HSE06 run on ordered In₀.₈₇₅Ga₀.₁₂₅Se, neutral V_Se (site 1 of 4) in a sheet, 32 atoms per supercell finished: computed widest gap near the Fermi level = 1.235 eV, computed gap between filled and empty levels = 1.235 eV
PBEsol run on GaAl2P2As [Cm], neutral P vacancy (next to 2 Al and 2 Ga), 36-atom cell finished: computed widest gap near the Fermi level = 0.680 eV, computed gap between filled and empty levels = 0.000 eV
DD-r²SCANH run on monoclinic Y2O3 [C2/m], Sc substituting for Y (site 1 of 3), 1 in 18 finished: computed widest gap near the Fermi level = 6.713 eV, computed gap between filled and empty levels = 6.713 eV [experimental value: undoped Y2O3 (Ia-3): band gap = 5.6 eV (approximate)]
r2SCAN run on wolframite-type gallium orthoniobate, Ta_Nb, substitution level 1/8 finished: computed widest gap near the Fermi level = 3.619 eV, computed gap between filled and empty levels = 3.619 eV
TASK run on RbKAuP [Amm2], neutral K_Au, 32 atoms per supercell finished: computed widest gap near the Fermi level = 1.431 eV, computed gap between filled and empty levels = 1.431 eV
HSE06 run on delafossite silver aluminium oxide [R-3m] finished: computed widest gap near the Fermi level = 2.865 eV, computed gap between filled and empty levels = 2.865 eV [experimental value: band gap = 3.2 eV (3-layer polytype, powder, diffuse reflectance)]
r2SCAN run on delafossite CuInO2 [R-3m], Ir substituting for In, 1 in 7 finished: computed widest gap near the Fermi level = 0.636 eV, computed gap between filled and empty levels = 0.636 eV
RS-DDH run on tricalcium divanadate [C2/m] finished: computed widest gap near the Fermi level = 6.151 eV, computed gap between filled and empty levels = 6.151 eV [experimental value: Ca3V2O8 (R3c): optical gap = 3.5 eV (fundamental absorption boundary, optical absorption)]
vdW-DF2 run on InGa₃Se₄Te₂ [Cm], S_Te (next to 3 Ga), 25% S-doped finished: computed widest gap near the Fermi level = 0.386 eV, computed gap between filled and empty levels = 0.386 eV
PBE0 run on ordered InTe₀.₅Se₀.₅ [P-3m1] finished: computed widest gap near the Fermi level = 1.524 eV, computed gap between filled and empty levels = 1.524 eV
DD-r²SCANH run on Ga2AlSb3 [Cc], P substituting for Sb (site 1 of 3), 5.56% P finished: computed widest gap near the Fermi level = 0.995 eV, computed gap between filled and empty levels = 0.995 eV
B1WC run on In3Ga5Se6S2 [P3m1] finished: computed widest gap near the Fermi level = 1.292 eV, computed gap between filled and empty levels = 1.292 eV